First-principles data

formula, space group, case, observed, functional, remark, result
ordered Cd₀.₇₅Hg₀.₂₅S, "P4̄3m, No. 215", -, -, WC, -, mean atomic volume 24.9 Å³/atom
ordered Cd₀.₅Hg₀.₅Te₀.₅Se₀.₅, "Cm, No. 8", on the lattice of MgHgTeSe, -, DFT-r2SCAN, without LO-TO splitting, top zone-centre optical mode 187 cm-1
PtPbS, "Pca2₁, No. 29", -, -, PET-MAD-S 1.6 (machine-learned potential), -, enthalpy of formation -0.44 eV per atom
Ga₃BiSeTe₅, "Cm, No. 8", -, -, HISS, -, computed minimum direct band gap 0.831 eV
Zn₇Se₂Te₅, "R3m, No. 160", -, -, DFT-PBEsol, -, electron band mass 0.09 m_0
TiNH, F-43m, +4.5% shear strain between [001] and [110], -, PET-OMat-S (machine-learned potential), -, strain energy per atom 5.351 meV/atom; shear stress τ 4.382 GPa
PdAg₃, "Pm3̄m, No. 221", -, -, DFT-HSE06, -, average electron speed at the Fermi level 10.94 10⁵ m/s
Co₂SbAsS₂, "P2₁, No. 4", +1% uniaxial strain along [001], -, DFT-PBEsol, -, strain energy per atom 1.396 meV/atom; uniaxial normal stress (compression negative) 2.961 GPa
Mg₃Te₂Se, "Immm, No. 71", -, -, DFT-HSE06, -, lowest Γ-point phonon frequency excluding acoustic modes (imaginary reported as negative) 52.54 cm-1
RhCuTe₄, "P2/m, No. 10", at 2 GPa, -, MACE-MPA-0 (machine-learned potential), -, lowest Γ-point phonon frequency excluding acoustic modes (imaginary reported as negative) 58.58 cm-1
AgNCO, "Cmcm, No. 63", -, -, r2SCAN+D3(BJ), -, lowest Γ-point phonon frequency excluding acoustic modes (imaginary reported as negative) 21.45 cm-1
HfZr2BC, C2/c, -, -, DFT-r2SCAN, -, ρ_calc 7.879 g/cc; ⟨d_NN⟩ 2.330 angstrom; cell length a 5.857 angstrom; unit cell dimension b 10.03 angstrom; cell length c 5.836 angstrom; conventional unit-cell parameter β 109.3 °
Ag4Al, Immm, -, -, DFT-PBEsol, -, mean atomic volume 16.3 Å³/atom
BaPd₂Si, "R3̄m, No. 166", on the lattice of BaPd2Ga, -, DFT-HSE06, -, average DOS within approximately ±0.2 eV of the Fermi level 0.511 states/eV per atom; average electron speed at the Fermi level 6.456 10⁵ m/s
CaSn₂Sb, "P4/mmm, No. 123", -, -, DFT-HSE06, without LO-TO splitting, top zone-centre optical mode 184 cm-1
ZrRuFeGe, F-43m, -, -, DFT-r2SCAN, -, ρ_calc 9.268 g/cc; ⟨d_NN⟩ 2.653 angstrom; cell length a 6.126 angstrom; ⟨d⟩ from the Ge site to its 8 NNs 2.653 angstrom
MgPt₅, "Cmmm, No. 65", -, -, HISS, -, average DOS within approximately ±0.2 eV of the Fermi level 0.461 states/eV per atom
MgBeGe₂P₄, "I4̄, No. 82", -, -, MS2, -, computed electronic band gap 1.66 eV
β-Lu₂Si₂O₇, -, at 12 GPa, "Lu2Si2O7 (C2/m) at ambient pressure: optical gap 7.15 eV (10 K, exciton peak in synchrotron VUV luminescence excitation)", DFT-HSE06, -, computed electronic band gap 6.71 eV
KNa2PO4, I-42m, on the lattice of KNa2AsO4, -, HLE17, -, computed electronic band gap 5.61 eV
LaH₂Br, "R3̄m, No. 166", at 6 GPa, -, r2SCAN+D3(BJ), -, computed electronic band gap 2.72 eV
VHfNbC₃, "P3̄m1, No. 164", -, -, DFT-r2SCAN, -, mean atomic volume 10.9 Å³/atom
YTiC, "P4/nmm, No. 129", on the lattice of YTiO, -, r2SCAN+SOC, -, average DOS within approximately ±0.2 eV of the Fermi level 0.729 states/eV per atom
Ba₃Sr₂SnS₆, "C2, No. 5", -, -, DFT-PBEsol, -, mean atomic volume 28.8 Å³/atom
Li₂ZrF₆, "P3̄1m, No. 162", -, -, G0W0+BSE, -, lowest direct exciton binding energy 3.216 eV; lowest optically allowed excitonic transition energy 9.252 eV; RI at 589 nm (incl. excitons) 1.502
MgZr₃N, "Pmmm, No. 47", -, -, MACE-MPA-0 (machine-learned potential), -, lowest Γ-point phonon frequency excluding acoustic modes (imaginary reported as negative) 99.56 cm-1
Au₂CrO₂, "P3̄m1, No. 164", -0.5% biaxial strain in the (0001) plane, -, CHGNet 0.3.0 (machine-learned potential), without LO-TO splitting, top zone-centre optical mode 471 cm-1
Co₄Ni, "I4/m, No. 87", -, -, DFT-PBEsol, -, mean atomic volume 10.4 Å³/atom
MgAgAl4, C2/m, +0.8% biaxial strain in the (001) plane, -, DFT-r2SCAN, -, cell length a 5.027 angstrom; unit cell dimension b 8.747 angstrom; cell length c 4.999 angstrom; ρ_calc 3.858 g/cc; ⟨d_NN⟩ 2.850 angstrom; shortest Al–neighbor distance in the first coordination shell 2.836 angstrom
ordered Cd₀.₇₅Zn₀.₂₅S₀.₇₅Se₀.₂₅, "R3m, No. 160", -, -, DFT-PBEsol, -, hole eff. mass (directional harmonic avg.) 0.276 m_0; G_Hill 19.93 GPa; polycrystalline Young's modulus (Hill) 54.04 GPa; C11 94.25 GPa; C12 48.05 GPa
TaMoS₃Te, "P3m1, No. 156", +2% biaxial strain in the (0001) plane, -, r2SCAN+SOC, "doubtful: a missing or small moment may come from starting with too little spin, or none", average DOS within approximately ±0.2 eV of the Fermi level 0.481 states/eV per atom; max. atomic spin moment m_s 0.025 μ_B
Pb₂CdSeSTe, "Cm, No. 8", -, -, DFT-r2SCAN, -, hole eff. mass (directional harmonic avg.) 0.474 m_0; maximum phonon frequency at Γ (simulation cell) 205.5 cm-1; energy relative to the composition-weighted average of Pb₂CdSe₂Te and Pb₂CdS₂Te in their P3m1 forms 3.550 meV/atom